Computed values

At the DFT-LDA level, Al5P2As2Sb in R3m shows a volume per atom of 22.7 Å3/atom.
At the mBJ level, Ga₃AlSbAs₃ in Amm2 shows an effective mass of electrons of 0.08 m_0.
At the PET-MAD-S 1.6 (machine-learned potential) level, MoP2 in Cmc21 (+2% biaxial strain in the (100) plane, other dimensions held) shows a lowest zone-centre optic mode frequency (negative when imaginary) of 188.5 cm⁻¹.
According to PET-OMat-S (machine-learned potential), yuanjiangite (AuSn) (biaxial ε_∥ = -1.2%, (0001) plane) (remark: without LO-TO splitting) has a highest-frequency Γ mode without LO–TO splitting of 146 cm⁻¹.
At the hybrid DFT (HSE06) level, ZnCd₃SSe₂Te in Cm (under uniaxial strain of +1% in the [010] direction) shows a calculated band-gap energy of 1.40 eV.
At the DFT (r2SCAN) level, intermetallic HfTi₅Fe₄Ni₂ in I4/mmm shows a volume per atom of 13.3 Å3/atom.
According to DFT (PBEsol), intermetallic LaSc₂Ga₃ in P4/mmm has an elastic stiffness constant C33 of 109.8 GPa, an elastic stiffness constant C44 of 64.10 GPa and a Poisson's ratio (Voigt–Reuss–Hill average) of 0.284.
According to PBEsol+DMFT, vanadium diantimonide in I4/mcm (biaxial ε_∥ = -1%, (110) plane) has a maximum long-time d-shell magnetic moment in the paramagnetic phase of 0.445 Bohr magnetons, a largest unscreened (instantaneous) d-shell local moment of 1.928 Bohr magnetons and a quasi-particle mass in units of the bare band mass of 1.368.
According to DFT (r2SCAN), Si₄GePt₃ in R3 has a formation enthalpy of -0.16 eV per atom.
According to DFT (r2SCAN), Sn₂SSe₃ in C2 has a lowest zone-centre optic mode frequency (negative when imaginary) of 43.31 cm⁻¹, a κ_l,avg (300 K) of 1.545 W m-1 K-1 and a direction-averaged lattice contribution to the thermal conductivity at 300 K with every element isotopically pure of 1.569 W m-1 K-1.
Experimentally, unstrained VPt3 (Pm-3m) has a saturation moment per atom of 0.025 μB (4.2 K, high-field magnetization to 150 kOe). According to DFT-LDA, Cu3Au-type VPt₃ (under uniaxial strain of +3% in the [001] direction) has a net magnetic moment μ of 0.31 μB/atom.
At the DFT (PBEsol) level, PtNiGe in P4/nmm shows a calculated band-gap energy of 0.00 eV.
At the DFT (PBEsol) level, NaAlVO₄ (sodium aluminum vanadium oxide) in I4̄ shows a formation enthalpy of -2.42 eV per atom.
At the r2SCAN+rVV10+SOC level, Ba₂MgSe₂Cl₂ in I4/mmm shows a formation enthalpy of -2.29 eV per atom.
At the r2SCAN+D4 level, SrAcInO₄ (strontium actinium indium oxide) in I4mm shows a directionally averaged hole effective mass (harmonic mean) of 0.720 m_0.
At the DFT (PBEsol) level, intermetallic TaCu in Cmcm (constrained to the TaIr lattice) shows a DOS near E_F (about ±0.2 eV) of 1.131 states/eV per atom, an average Fermi velocity of 2.402 10⁵ m/s, a Drude plasma energy ħω_p averaged over directions of 3.501 eV and a ⟨ρλ⟩ (orientational average) of 12.30 10⁻¹⁶ Ω m².
At the WC level, Ta₆GaSb (tantalum gallium antimonide) in Pm3̄ shows a DOS near E_F (about ±0.2 eV) of 1.198 states/eV per atom.
At the DFT-LDA level, intermetallic CaAuAg in Imma shows a DOS near E_F (about ±0.2 eV) of 0.599 states/eV per atom.
At the hybrid DFT (HSE06) level, intermetallic MnIr₄ in I4/m (remark: not the ground state) shows a net magnetic moment μ of 0.75 μB/atom.
According to DFT (PBEsol), Cs₂CaMgSb₂ (cesium calcium magnesium antimonide) in P4̄m2 has a volume per atom of 38.3 Å3/atom.
At the optB86b-vdW level, LiNi in R-3m (on the lattice of MgNi) (remark: doubtful: the average over energy may be far from the value at the Fermi level itself, and can even change the other way) shows a DOS near E_F (about ±0.2 eV) of 1.110 states/eV per atom.
According to DFT (r2SCAN), Nb2W3Mo4 in P-3m1 (-1% biaxial strain in the (0001) plane) has a lowest zone-centre optic mode frequency (negative when imaginary) of 117.9 cm⁻¹.
According to DFT (r2SCAN), TiVAs in P4/nmm has a mass density of 6.024 g/cm^3, an average nearest-neighbour interatomic distance of 2.525 angstrom, a unit-cell parameter a of 3.466 angstrom, a unit-cell parameter c of 7.974 angstrom and an avg. NN distance at the As site (6 neighbors) of 2.590 angstrom.
At the DFT (PBEsol) level, intermetallic CoPt₂Cu in Pmmm (remark: without LO-TO splitting) shows a highest-frequency Γ mode without LO–TO splitting of 234 cm⁻¹.
At the r2SCAN+D3(BJ) level, ZrPt₂S₂Se₄ in Cm shows a lowest zone-centre optic mode frequency (negative when imaginary) of 41.45 cm⁻¹.
At the HISS+SOC level, intermetallic YPt₄CuGa₂ in P4/mmm (constrained to the YRh₄CuGa₂ lattice) shows a DOS near E_F (about ±0.2 eV) of 0.406 states/eV per atom.
At the hybrid DFT (HSE06) level, SrLaNi₂Sb₂ (strontium lanthanum nickel antimonide) in P3̄m1 shows an elastic stiffness constant C33 of 97.62 GPa, an elastic stiffness constant C44 of 36.11 GPa, a Poisson's ratio (Voigt–Reuss–Hill average) of 0.310, a longitudinal wave speed c_L in a polycrystal of 4.114 km s⁻¹, a polycrystalline shear wave velocity of 2.160 km s⁻¹ and a Debye temperature from elastic wave velocities of 247.8 K.
At the DFT (r2SCAN) level, lithium tetraselenophosphate in Pmn2₁ (pressure: 6 GPa) (remark: doubtful: two programs disagree under PBEsol) shows a cell length b of 6.602 angstrom, a unit-cell parameter c of 6.270 angstrom, a mass density of 3.839 g/cm^3, an average nearest-neighbour interatomic distance of 2.260 angstrom, a smallest first-neighbour distance of phosphorus of 2.176 angstrom and a longest P–neighbour distance in the first coordination sphere of 2.187 angstrom.
At the DFT-LDA level, intermetallic Ir₂RhCu in I4̄m2 (constrained to the Ir₂RhPt lattice) shows a DOS near E_F (about ±0.2 eV) of 1.081 states/eV per atom and an average Fermi velocity of 3.506 10⁵ m/s.
At the DFT (r2SCAN) level, RaTiO₃ (radium titanium oxide) in Pm3̄m (constrained to the RaHfO₃ lattice) (remark: without LO-TO splitting) shows a highest-frequency Γ mode without LO–TO splitting of 412 cm⁻¹.
At the DFT (r2SCAN) level, CaAl₂Te₄ (calcium aluminum telluride) in I422 shows a volume per atom of 32.1 Å3/atom.
At the PET-OMat-S (machine-learned potential) level, In₂AlNSb₂ in P3m1 shows an incompressibility of 47 GPa.